| Compound | Symmetry | Case | Functional | Remark | Result | measured |
|---|---|---|---|---|---|---|
| tolovkite (IrSbS) | P213 | - | DFT (r2SCAN) | - | highest polar longitudinal optical phonon frequency 358 1/cm | - |
| LiAlGe | F-43m, cubic | electron carriers | r2SCAN + spin-orbit coupling | The undoped crystal's own electrons and holes change the coefficient by 10 μV/K or more up to 10¹⁸ per cm³ at 300 K, up to 10¹⁹ at 600 K and up to 10²⁰ at 900 K, and the second set's often at heavier doping and lower temperature too. Those values, of which some even have their sign reversed, hang on the gap, and on giving electrons and holes the same relaxation time. r2SCAN usually makes a gap too narrow. HSE06 gives these bands a gap of 0.35 eV | maximum power factor divided by relaxation time at 300 K 7.7 ×10¹⁰ W/(m K² s); maximum power factor divided by relaxation time at 600 K 21 ×10¹⁰ W/(m K² s); maximum power factor divided by relaxation time at 900 K 37 ×10¹⁰ W/(m K² s) | - |
| ordered Ba$_{0.5}$Ca$_{0.5}$AgP | P-3m1, trigonal | at 300 K | DFT (r2SCAN) | - | κ$_L$ ∥ a (within one 100 nm grain) 2.3 W m-1 K-1; single-grain lattice thermal conductivity κ$_l$ (b axis, 100 nm grain) 2.3 W m-1 K-1; c-axis κ$_{ph}$ within one 100 nm crystallite 1.4 W m-1 K-1 | - |
| AgIn$_3$Sb$_2$Te$_2$ | P-4m2, tetragonal | electron carriers | r2SCAN + spin-orbit coupling | The undoped crystal's own electrons and holes change the coefficient by 10 μV/K or more up to 10¹⁸ per cm³ at 600 K and up to 10¹⁹ at 900 K, and the second set's often at heavier doping and lower temperature too. Those values hang on the gap, and on giving electrons and holes the same relaxation time. r2SCAN usually makes a gap too narrow. HSE06 gives these bands a gap of 0.27 eV | thermopower at 900 K for a doping level of 1e+18 cm⁻³ -96 μV K⁻¹; thermopower at 900 K for a doping level of 1e+19 cm⁻³ -138 μV K⁻¹; thermopower at 900 K for a doping level of 1e+20 cm⁻³ -133 μV K⁻¹ | - |
| KLiSe | P4/nmm, tetragonal | - | DFT (r2SCAN) | - | atomic volume 24.4 Å^3/atom | volume 24.62 Å³/atom (diffraction) |
| Zn$_2$NI | Pnma, orthorhombic | positive charge carriers (holes) | r2SCAN + spin-orbit coupling | - | thermopower at 300 K for a doping level of 1e+18 cm⁻³ 620 μV K⁻¹; thermopower at 300 K for a doping level of 1e+19 cm⁻³ 423 μV K⁻¹; thermopower at 300 K for a doping level of 1e+20 cm⁻³ 239 μV K⁻¹; thermopower at 300 K for a doping level of 1e+21 cm⁻³ 104 μV K⁻¹ | - |
| Ca$_5$Nb$_4$O$_{15}$ | P-3m1, trigonal | electron carriers | HSE06 + spin-orbit coupling | - | thermopower at 900 K for a doping level of 1e+18 cm⁻³ -792 μV K⁻¹; thermopower at 900 K for a doping level of 1e+19 cm⁻³ -593 μV K⁻¹; thermopower at 900 K for a doping level of 1e+20 cm⁻³ -396 μV K⁻¹; thermopower at 900 K for a doping level of 1e+21 cm⁻³ -199 μV K⁻¹ | - |
| Sr$_2$GaSbS$_5$ | Cmc2$_1$, orthorhombic | - | DFT (r2SCAN) | has imaginary modes | electronic part of the relative permittivity (ε$_{el}$) 6.36; index of refraction (n) 2.52; Δn 0.284; sub-bandgap reflectance 0.187; electronic part of the polarisability (α$_{el}$) 33.4 Å³ per formula unit; highest polar longitudinal optical phonon frequency 384 1/cm | - |